Simulation summary

Compound, Symmetry, System, experiment, Functional, Atomic volume [Å³ per atom]
TaWMo, "I4mm, No. 107", -, -, PET-OMat-S (machine-learned potential), 17
gamma-calcium orthosilicate, "Pnma, No. 62", (010)-plane biaxial strain: +1.2%, unstrained Ca2SiO4 (Pnma): volume 13.72 Å³/atom (diffraction), PET-MAD-S 1.6 (machine-learned potential), 14
α-quartz silicon(IV) oxide, -, +2.4% uniaxial strain parallel to [0001], unstrained SiO2 (P3121): volume 12.58 Å³/atom (diffraction), non-SCC DFTB (tight binding), 13
dipotassium trisulfide, "Cmc21, No. 36", (001)-plane biaxial strain: -1.5%, unstrained K2S3 (Cmc21): volume 27.08 Å³/atom (diffraction), WC, 26
FeCo3Ni, "Cm, No. 8", -, -, EAM (force field), 11
Fe7Pt8Ni, "Cmmm, No. 65", (001)-plane biaxial strain: -1%, -, EAM (force field), 13
ilmenite-type zinc tin trioxide, -, -, -, rigid-ion Morse (force field), 11
Zn2SSe, Ima2, -, -, PET-MAD-S 1.6 (machine-learned potential), 21
NbSi6C7, R3m, -, -, DFT (r2SCAN), 11
HfTaSi, "Pnma, No. 62", -, -, DFT-PBEsol, 17
PbSi2Ge3, "P3m1, No. 156", -, -, DFT-PBE, 25
RhTa3O8, P2/m, -, -, MACE-MPA-0 (machine-learned potential), 12
Hg6SSe3Te2, "P3m1, No. 156", -, -, DFT-PBEsol, 30
Li2TaNbO6, Amm2, +1.5% biaxial strain in the (100) plane, -, DFT-PBEsol, 14
TaWN2, "P-6m2, No. 187", -, -, DFT-PBEsol, 10
titanium, "Im-3m, No. 229", -, "volume 17.68 Å³/atom (298 K, diffraction)", rSCAN, 17
Mg3Zn2O5, R-3m, -, -, SevenNet-l3i5 (machine-learned potential), 10
YSc4GaN6, "Cmmm, No. 65", -, -, DFT-PBEsol, 12
Sr2HfTiO6, "I4/m, No. 87", -1% uniaxial strain parallel to [110], -, MACE-MPA-0 (machine-learned potential), 13
cubic perovskite lanthanum gallium oxide, -, pressure: 6 GPa, LaGaO3 (Pnma) at ambient pressure: volume 11.74 Å³/atom (diffraction), DFT-PBEsol, 11
CoNi3Ge4, Pm, -2% uniaxial strain along [001], -, PET-OMat-S (machine-learned potential), 13
La2CdTe4, I-42d, -, -, DFT-PBE, 33
ordered Ta0.5Nb0.5Ga3, "P4/mmm, No. 123", (001)-plane biaxial strain: +1.5%, -, DFT (r2SCAN), 16
SnBi2Te4, I-4m2, -, -, PET-MAD-S 1.6 (machine-learned potential), 35
RuCo4Si10, "C2/m, No. 12", +1.5% uniaxial strain parallel to [010], -, DFT-PBE, 13
α-PbO2-type titanium(IV) oxide, -, -, TiO2 (P42/mnm): volume 10.41 Å³/atom (diffraction), AM05, 10
cesium chlorostannate, "I4/mmm, No. 139", -, Cs2SnCl6 (Fm-3m): volume 30.77 Å³/atom (diffraction), DFT-PBE, 34
CoNi2Si6, "Immm, No. 71", -, -, DFT-PBEsol, 13
ordered Mg0.5Cd0.5Te, "P3m1, No. 156", +3% uniaxial strain parallel to [11-20], -, DFT (LDA), 33
SnWO5, Pm, +1.2% uniaxial strain along [001], -, DFT-PBEsol, 14
Cu6S4SeTe, "P3m1, No. 156", -, -, PET-MAD-S 1.6 (machine-learned potential), 19
hcp cobalt metal, -, -, volume 11.08 Å³/atom (diffraction), DFT-PBE, 11